{"compound": "rock-salt RbCl", "space_group": "Fm-3m", "observed": "volume 35.63 Å³/atom (diffraction)", "method": "DFT-r2SCAN", "atomic volume [Å3/atom]": 36}
{"compound": "orthorhombic TaS2", "space_group": "Pnnm, No. 58", "observed": "TaS2 (Fmm2): volume 35.06 Å³/atom (diffraction)", "method": "revPBE", "atomic volume [Å3/atom]": 20}
{"compound": "LiCS2", "space_group": "P21/c", "method": "DFT (LDA)", "atomic volume [Å3/atom]": 16}
{"compound": "monoclinic In4Al2As5Sb", "space_group": "Cm, No. 8", "method": "DFT-PBEsol", "atomic volume [Å3/atom]": 27}
{"compound": "β-Sn3N4", "space_group": "P6_3/m, No. 176", "method": "DFT-PBE", "atomic volume [Å3/atom]": 17}
{"compound": "ilmenite-type MnSnO3", "space_group": "R-3", "observed": "volume 12.02 Å³/atom (diffraction)", "method": "DFT-PBEsol", "atomic volume [Å3/atom]": 12}
{"compound": "Ti2GaAl", "space_group": "Cmmm", "system": "+1.5% uniaxial strain along [010]", "method": "PET-OMat-S (machine-learned potential)", "atomic volume [Å3/atom]": 16}
{"compound": "CdSn3O4", "space_group": "P4mm", "method": "optB88-vdW", "atomic volume [Å3/atom]": 18}
{"compound": "Y2Sc2InN5", "space_group": "I4/mmm", "method": "PET-OMAD-S (machine-learned potential)", "atomic volume [Å3/atom]": 13}
{"compound": "tetragonal InPbS2", "space_group": "P4/mmm, No. 123", "method": "revPBE+D3(BJ)", "atomic volume [Å3/atom]": 24}
{"compound": "tetragonal ScGaN2", "space_group": "P-4m2, No. 115", "system": "uniaxial strain ∥ [100]: +3%", "method": "DFT-PBEsol", "atomic volume [Å3/atom]": 13}
{"compound": "monoclinic Cd2Si2P3I3", "space_group": "Cm, No. 8", "method": "DFT (LDA)", "atomic volume [Å3/atom]": 24}
{"compound": "orthorhombic Fe3Pt2Ni3", "space_group": "Pmmm, No. 47", "system": "biaxial ε∥ = +0.5%, (010) plane", "method": "DFT-PBEsol", "atomic volume [Å3/atom]": 12}
{"compound": "orthorhombic TiTa2NbO8", "space_group": "Immm, No. 71", "system": "uniaxial strain ∥ [100]: +3%", "method": "PET-OMat-S (machine-learned potential)", "atomic volume [Å3/atom]": 12}
{"compound": "MgMn8O13", "space_group": "R-3", "method": "PBE+U", "atomic volume [Å3/atom]": 11}
{"compound": "BaSrTi2O6", "space_group": "Pm", "system": "+1.2% biaxial strain in the (001) plane", "method": "DFT-PBE", "atomic volume [Å3/atom]": 13}